First-principles data

Q: What does r2SCAN, Reuss's bound at 300 K give for calcite-type AlBO3?
A: The r2SCAN-calculated K_Reuss at room temperature is 212 GPa.
In experiments on it, the bulk modulus is 207.2 GPa (synchrotron powder XRD in a diamond anvil cell at room temperature).

Q: What does r2SCAN+rVV10 give for KTlC4 (#65)?
A: The solar-weighted absorptance of a planar surface is 51 %, the −ε_1/ε_2 at 633 nm is 0.48, the reflectance R at λ = 633 nm is 53 % and the variation of reflectance R with polarisation at 633 nm is 69 points.

Q: What does HSE06 give for GeTe3I2 (#166)?
A: The calculated electronic band gap is 1.10 eV.

Q: What does r2SCAN+rVV10 give for NaNi2As2 (#148)?
A: The atomic volume is 19.9 Å^3/atom.

Task: estimate the r2SCAN+rVV10 result for SbSeI (#12).
Answer: mass density 5.34 g/cm3 and energy of cohesion 2.66 eV atom⁻¹
Measurements on SbSeI (Pnma) find a density of 5.8 g/cm³ (single crystal).

Q: What does r2SCAN give for LaCd2 (#191)?
A: The r2SCAN superconducting gap anisotropy on the Fermi surface is 51 %, the coherence length ξ of the defect-free superconductor calculated with the r2SCAN functional is 95 nm, the clean-limit London penetration depth (r2SCAN) is 60 nm, the r2SCAN-calculated λ × mean-squared phonon energy is 59 meV², the logarithmic average phonon frequency ω_log in r2SCAN is 6.8 meV and the thermodynamic critical field μ₀H_c(T = 0 K) is 43 mT.

Task: estimate the r2SCAN with spin-orbit coupling result for ordered Rb0.5Li0.5CdBi (#164) (temperature: 300, doping: 20).
Answer: inertial (conductivity) effective mass at room temperature with 10²⁰ electrons/cm³ 0.18 m₀, power factor S²σ at optimal electron doping at room temperature for a relaxation time of 10 fs 6.3 μW/(cm K²), doping-optimised n-type power factor along the most favourable axis at room temperature for a 10 fs scattering time 9.5 μW/(cm K²), hole conductivity effective mass m*_c (p = 10²⁰ cm⁻³, T = 300 K) 0.32 m₀, maximum p-type power factor at room temperature (τ = 10 fs) 21.2 μW/(cm K²) and (S²σ)_max for hole doping along the highest-PF axis (CRTA, τ = 10 fs, T = 300 K) 29.2 μW/(cm K²)

Q: What does r2SCAN give for ZrBe2H (#187)?
A: The magnetic moment is 0.00 Bohr magnetons per atom.

Task: estimate the a learned potential, harmonic, on a structure that the potential relaxed and DFT didn't result for Ag2GaSe2I (#119) (element: Ag).
Answer: lowest Γ-point optical phonon frequency from a machine-learned potential (negative if imaginary) 21 1/cm, highest Γ-point phonon frequency without LO-TO splitting (machine-learning potential) 275 1/cm, lowest vibrational wavenumber among modes that double the unit cell (machine-learned force field, negative when imaginary) -11 1/cm, MLIP minimum phonon frequency ω_min (negative if imaginary, otherwise 0) -11 1/cm and maximum phonon frequency (machine-learning potential) 284 1/cm

Q: What does r2SCAN+rVV10 give for ZrSeS2 (#6)?
A: The splitting between the top two valence bands at the VBM is 0.33 eV, the minimum CB to CB+1 separation ΔE_min around the CBM is 0.60 eV, the smallest separation ΔE_min to the next band for near-edge hole states is 0.21 eV and the mean in-plane effective mass of electrons m_e* is 0.21 m₀.

Q: What does r2SCAN give for beta-SeO2 (Pmc21)?
A: The high-frequency dielectric constant is 3.98.

Q: What does r2SCAN+rVV10 give for Cs2LiCl3 (Cmcm)?
A: The mass density is 3.42 g/cm3, the formation energy ΔE_cp relative to the most competing phases is 9 meV per atom and the energy of cohesion is 3.45 eV atom⁻¹.

Task: estimate the r2SCAN, of the electrons alone, at long wavelengths result for TlAgHfTe3 (P21/m).
Answer: index of refraction 3.418 and birefringence Δn 0.611

Task: estimate the r2SCAN+U result for double perovskite La2FeCrO6 (#148).
Answer: calculated minimum direct band gap 2.03 eV

Q: What does r2SCAN+U give for NaLiO (#64)?
A: The formation enthalpy is -1.61 eV atom⁻¹.

Task: estimate the r2SCAN result for NaZn2Ga2 (#139).
Answer: mass density 5.18 g/cm3, energy of cohesion 2.03 eV atom⁻¹ and density of states at the Fermi level 0.40 per eV per atom

Task: estimate the r2SCAN+rVV10 result for Ra2CaCl6 (#189).
Answer: formation enthalpy -2.89 eV atom⁻¹

Task: estimate the r2SCAN result for Tl2ZnF4 (I4/mmm).
Answer: mass density 7.79 g/cm3, formation energy ΔE_cp relative to the most competing phases -2 meV per atom and energy of cohesion 3.53 eV atom⁻¹

Task: estimate the PET-OMAD, Reuss's bound at 300 K, on a structure that the potential relaxed and DFT didn't result for ordered Na0.5Li0.5HgBi (#115).
Answer: K_R (300 K, MLIP) 39.4 GPa

Q: What does PBEsol with the coupling to phonons give for HfMoB2 (#38)?
A: The linear specific heat coefficient is 1.39 mJ/(mol K²).

Task: estimate the r2SCAN+rVV10 result for CaGaSiH (P3m1).
Answer: mass density 3.43 g/cm3, formation energy ΔE_cp relative to the most competing phases 14 meV per atom and energy of cohesion 3.58 eV atom⁻¹

Q: What does r2SCAN+rVV10 give for Na4Al3BS8 (#81)?
A: The mass density is 2.20 g/cm3 and the energy of cohesion is 4.17 eV atom⁻¹.

Task: estimate the r2SCAN result for BaZnO2 (#62).
Answer: formation enthalpy -2.21 eV atom⁻¹

Task: estimate the r2SCAN result for CdAl2SnP4 (I-42m).
Answer: atomic volume 22.8 Å^3/atom